Computed values

| Compound | Symmetry | expt. | Functional | Result |
|---|---|---|---|---|
| BaAg2In3 | Cmcm | - | r2SCAN | DOS at the Fermi level 0.26 per eV per atom |
| RuZn3 | I4/mmm | - | r2SCAN | ρλ along the worst axis 32.0 ×10⁻¹⁶ Ω m² |
| C6H18N8O6S2 | P-1 | volume 9.19 Å³/atom (100 K, diffraction) | r2SCAN+rVV10 | volume 8.8 Å³ per atom |
| CuMnGaSe3 | Cm | - | r2SCAN | elastic modulus c11 105 GPa; elastic modulus c12 36.6 GPa; elastic modulus c13 48.5 GPa; elastic modulus c22 96.4 GPa; elastic modulus c23 48.2 GPa; elastic modulus c33 94.6 GPa |
| Ba2CuAu6Sn | C2/m | - | r2SCAN | volume 25.6 Å³ per atom |
| Cs2SiS3 | C2/m | - | r2SCAN+rVV10 shifted to the HSE06 gap | real part of the refractive index for E ∥ b at 589 nm 1.90; n (λ = 589 nm, E at 23° to a) 1.99; refractive index n for 589 nm light polarised at 58° to the c axis 2.00 |
| CaPd2Bi3 | Pmc21 | - | r2SCAN+rVV10 | volume 24.1 Å³ per atom |
| BaFe2Se3 | Pm | BaFe2Se3 (Pnma): bulk modulus 33 GPa (powder, synchrotron X-ray diffraction in a diamond anvil cell with helium) | r2SCAN+rVV10 | bulk modulus B_0 38 GPa |
| Rb2VTeSe2 | C2/m | - | r2SCAN+rVV10 | theoretical minimum direct band gap 0.75 eV; theoretical band gap with SOC 0.74 eV |
| Sc4Ir7Sn6 | Im-3m | - | r2SCAN | Ir–Sn nearest-neighbor distance 2.65 angstrom; Sc–Ir nearest-neighbor distance 3.02 angstrom |
| Rb2AuSbS4 | Pbcm | - | HSE06 | theoretical bandgap 2.41 eV |
| Sr6As2PCl3 | C2/m | - | HSE06 | theoretical minimum direct band gap 2.16 eV; theoretical band gap with SOC 1.99 eV |
| Ni2IrZn | Pmm2 | - | r2SCAN | ΔH_f -0.10 eV/atom |
| Ba2AuScO6 | Fm-3m | - | r2SCAN | shear modulus μ 89.4 GPa; Young's modulus 224 GPa; Poisson's ratio 0.25; mass density 7.41 g/cm^3; K 151 GPa; universal anisotropy 0.01 |
| Ca2ZnSi3 | Imm2 | - | r2SCAN | average partial charge on calcium by Bader partitioning 1.37 e; average partial charge on zinc by Bader partitioning -0.38 e; average partial charge on silicon by Bader partitioning -0.79 e |
| PdAu2Zn | P4/mmm | - | r2SCAN | wavelength at the reflectance minimum 420 nm; R_min at the reflectivity dip 48 % |
| La2YAuTe5 | Cmc21 | - | r2SCAN+SOC | spin splitting ΔE_VB 32 meV; valence-band spin-splitting strength α_v 0.85 eV Å; CB spin splitting 0.00 meV |
| Sr2PaNpO8 | P2/m | - | r2SCAN | electron effective mass m_n* (density of states) 11 m0; 300 K effective density of conduction-band states N_C 9.7e+20 cm⁻³; energy separation between the two lowest conduction bands 0.42 eV; effective hole mass 3.3 m0; effective hole mass for density of states calculations 4.1 m0; 300 K effective density of valence-band states N_V 2.1e+20 cm⁻³ |
| Ti2TaAlC2 | P63/mmc | - | r2SCAN | Ti–C nearest-neighbor distance 2.09 angstrom; Ta–C nearest-neighbor distance 2.23 angstrom; Ti–Al nearest-neighbor distance 2.87 angstrom |
| MgIr2Ga | P4/mmm | - | r2SCAN | average partial charge on magnesium by Bader partitioning 1.62 e; average partial charge on iridium by Bader partitioning -1.24 e; average partial charge on gallium by Bader partitioning 0.86 e |
| CmAtBr2 | C2/m | - | HSE06 | theoretical bandgap 3.85 eV |
| C7H16N6O3 | P-1 | - | r2SCAN+rVV10 | electron effective mass m_n* (density of states) 2.1 m0; 300 K effective density of conduction-band states N_C 7.4e+19 cm⁻³; energy separation between the two lowest conduction bands 0.22 eV; effective hole mass 10 m0; effective hole mass for density of states calculations 10 m0; 300 K effective density of valence-band states N_V 8.2e+20 cm⁻³ |
| Y6Zn5Ge | Cmmm | - | r2SCAN | Im ε_inter at ħω = 0.5 eV 33; Im ε_inter at ħω = 0.75 eV 13; Im ε_inter at ħω = 1 eV 14; Im ε_inter at ħω = 1.25 eV 23; Im ε_inter at ħω = 1.5 eV 27; Im ε_inter at ħω = 2 eV 22 |
| Sc4Ni2InSi4 | C2/m | - | r2SCAN | average partial charge on scandium by Bader partitioning 1.52 e; average partial charge on nickel by Bader partitioning -0.73 e; average partial charge on indium by Bader partitioning -0.51 e; average partial charge on silicon by Bader partitioning -1.03 e |
| Ca3Cu2Zn7 | R-3m | - | r2SCAN | average partial charge on calcium by Bader partitioning 1.32 e; average partial charge on copper by Bader partitioning -0.39 e; average partial charge on zinc by Bader partitioning -0.46 e |
| MgInF3 | Pm-3m | - | r2SCAN | r2SCAN band gap before spin-orbit correction 3.15 eV |
| MnFeSi | Pnma | - | r2SCAN | mean Bader basin volume V_Bader of Mn 11.1 Å3; mean Bader basin volume V_Bader of Fe 11.7 Å3; mean Bader basin volume V_Bader of Si 13.9 Å3 |
| ordered LaGa0.125Al0.875O3 | Pm-3m | - | r2SCAN | La 5d electron count per atom (filled states) 1.1; barycentre of the filled part of the La 5d band referenced to the valence band edge E_v -2.60 eV; La 4f electron count per atom (filled states) 0.2; barycentre of the filled part of the La 4f band referenced to the valence band edge E_v -1.61 eV; Ga 4s electron count per atom (filled states) 0.4; barycentre of the filled part of the Ga 4s band referenced to the valence band edge E_v -6.52 eV |
| ordered V2Ga0.5Al0.5 | P4/mmm | - | r2SCAN | distance between nearest vanadium atoms 2.54 angstrom; V–Ga nearest-neighbor distance 2.68 angstrom; V–Al nearest-neighbor distance 2.71 angstrom |
| MnAuZn2 | I-4m2 | - | r2SCAN | elastic modulus c11 146 GPa; elastic modulus c12 85.4 GPa; elastic modulus c13 105 GPa; elastic modulus c33 122 GPa; elastic modulus c44 56.3 GPa; elastic modulus c66 32.4 GPa |
| Sc6Ge2AsSe3 | C2/m | - | r2SCAN | free-carrier plasma frequency 3.18 eV; rms band velocity at the Fermi level 6.34 ×10⁵ m/s; ρ_0 × λ 31.8 ×10⁻¹⁶ Ω m²; lowest free-carrier plasma energy 2.79 eV; maximum plasma energy ħω_p 3.45 eV; resistivity scaling figure of merit ρλ for the best axis 27.8 ×10⁻¹⁶ Ω m² |
| RbAuH2F8 | C2/m | - | r2SCAN+rVV10 | average partial charge on rubidium by Bader partitioning 0.94 e; average partial charge on gold by Bader partitioning 2.21 e; average partial charge on hydrogen by Bader partitioning 0.75 e; average partial charge on fluorine by Bader partitioning -0.58 e |